First-principles data

orthorhombic Na₃PS₄ (sodium thiophosphate) in Pmn2₁, on the lattice of Na3PSe4 by HSE06 -> computed band-gap energy 3.57 eV [experimental value: unstrained Na3PS4 (P-421c): band gap = 4.05 eV (powder, UV-vis diffuse reflectance)]
antiperovskite Sc3InN in Pm-3m by vdW-DF-cx -> computed band-gap energy 0.00 eV
LaFeAl4 in Pmma by HSE06 -> computed band-gap energy 0.00 eV
rhombohedral KRhSe₂ in R3̄m, -1% uniaxial strain along [0001] by HSE06 -> computed band-gap energy 1.83 eV
monoclinic C₆H₁₄N₄O₆ in P2₁/c by rVV10 -> computed band-gap energy 2.98 eV
face-centered cubic metallic rhodium, -2% biaxial strain in the (110) plane by HISS -> computed band-gap energy 0.00 eV [experimental value: unstrained Rh (Fm-3m): band gap = 0 eV (a metal, no gap)]
trigonal Sr₂TeCl₂ in P3̄m1 by DD-r2SCANH -> computed band-gap energy 4.73 eV
Mo2VReS8 in Imm2 by PBEsol+DMFT -> computed band-gap energy 0.51 eV